Calculated properties

2H-molybdenum diselenide
functional: PBEsol+DMFT
maximum long-time d-shell magnetic moment in the paramagnetic phase: 0.024 μB
largest instantaneous d-shell magnetic moment: 1.756 μB

Ti<sub>3</sub>Mo<sub>2</sub>Pt(110) surface in P4/mmm, slab thickness = 4.4 Å
functional: PBEsol
surface formation energy: 2.37 J m-2

Ru<sub>3</sub>CuAl<sub>6</sub> in Amm2, neutral aluminum vacancy (site 3 of 6), 30-atom supercell, elemental reference states
functional: r2SCAN+rVV10
energy of formation: 2.45 eV

Fe<sub>2</sub>PtNi(100) surface in I4/mmm, slab thickness = 7.3 Å
functional: BEEF-vdW
remark: doubtful: it includes the strain energy of another functional's geometry
surface formation energy: 2.21 J m-2

Zr<sub>2</sub>Ti<sub>2</sub>C<sub>3</sub>(001) surface in C2/m, slab thickness = 10.5 Å
functional: PBEsol
E<sub>vac</sub> − E<sub>F</sub>: 3.32 eV

Y<sub>3</sub>CuAl<sub>3</sub> in P-1, neutral aluminum vacancy (next to 2 Al), 28-atom supercell, elemental reference states
functional: HSE06
remark: doubtful: it includes the strain energy of another functional's geometry
energy of formation: 2.14 eV

Zr2TiC2 in C2/m, (010) surface, 9.3 Å film
functional: PBEsol
DOS near E<sub>F</sub> (about ±0.2 eV): 0.538 states/eV per atom

MoCr<sub>3</sub>Rh<sub>4</sub>(100) surface in I4/mmm, slab thickness = 9.3 Å
functional: WC
remark: not the ground state; doubtful: it includes the strain energy of another functional's geometry
surface formation energy: 2.88 J m-2

YbGa in Pm-3m
functional: r2SCAN
a: 3.550 angstrom
volumetric mass density: 9.010 g/cc
average distance from each atom to its closest neighbor: 3.075 angstrom
minimum nearest-neighbour distance: 3.075 angstrom

LaCoC<sub>2</sub>(110) surface in Amm2, slab thickness = 11.8 Å
functional: r2SCAN+rVV10
EA: 2.89 eV

cubic magnesium peroxide(110) surface, slab thickness = 6.8 Å
functional: PBEsol
computed minimum direct band gap: 2.520 eV
experiment: MgO2 (Pa-3): optical gap = 4.41 eV (nanostructure, UV-Vis absorption)

YAuIn in P31m, neutral Au vacancy (next to 6 In and 3 Y), 27-atom cell
functional: LDA
DOS near E<sub>F</sub> (about ±0.4 eV): 0.493 states/eV per atom

Rh<sub>5</sub>PtAl<sub>6</sub> in C2/m, lead-on-aluminum substitution (next to 6 Al, 2 Pt and 6 Rh), site fraction 1/18
functional: BEEF-vdW
substitution energy: 3.76 eV

IrNi<sub>3</sub>Cu<sub>2</sub> in P-3m1
functional: MVS
computed band gap: 0.00 eV

Ga<sub>4</sub>Al<sub>2</sub>P<sub>3</sub>Sb<sub>3</sub> in Pm, neutral aluminum-on-gallium antisite (next to 3 P and 1 Sb), 24-atom supercell, elemental reference states
functional: PBEsol
energy of formation: -0.26 eV

Ag<sub>2</sub>HgSiSe<sub>4</sub> in Pmn2<sub>1</sub>
functional: PBEsol
volume per atom: 25.1 Å^3/atom

Ti<sub>2</sub>S<sub>3</sub> (titanium(III) sulfide) in R-3
functional: BLYP
DOS near E<sub>F</sub> (about ±0.4 eV): 0.670 states/eV per atom

Al2NP in Cm, (010) surface, 8.7 Å film
functional: LDA
remark: doubtful: it includes the strain energy of another functional's geometry
surface formation energy: 1.09 J m-2

LiMgLa<sub>2</sub>Rh<sub>2</sub>Si<sub>4</sub> in C222
functional: PBEsol
remark: doubtful: it relaxed to a cell whose proportions differ from the given one's by over 8%
longitudinal wave velocity of the polycrystalline aggregate: 5.558 km/s
aggregate shear-wave velocity V<sub>S</sub>: 3.023 km/s
elastic-constant Debye temperature T<sub>D</sub>: 383.8 K

ZrTi<sub>2</sub>VN<sub>4</sub>(11-20) surface in R-3m, slab thickness = 7.5 Å
functional: HSE06
remark: doubtful: it includes the strain energy of another functional's geometry
surface formation energy: 2.54 J m-2

PtCu<sub>3</sub>(100) surface in I4/mmm, slab thickness = 9.3 Å
functional: HSE06
remark: doubtful
DOS near E<sub>F</sub> (about ±0.2 eV): 0.181 states/eV per atom

Sr<sub>3</sub>As<sub>2</sub> (strontium arsenide) in P-3m1
functional: PBEsol
remark: doubtful
static dielectric constant κ: 17.7

Au<sub>2</sub>Ag<sub>3</sub>Zn<sub>6</sub> in C2/m
functional: r2SCAN
a: 12.71 angstrom
b: 2.827 angstrom
c: 10.24 angstrom
volumetric mass density: 10.16 g/cc
average distance from each atom to its closest neighbor: 2.626 angstrom
angle β between the conventional lattice vectors a and c: 99.63 deg

Mo<sub>6</sub>SnSe<sub>8</sub> in R-3, arsenic-on-tin substitution, site fraction 1/4
functional: HSE06
remark: doubtful: the cells may differ in a second way, such as a distortion that only some of them made, so their differences needn't come from the stated change
substitution energy: 1.18 eV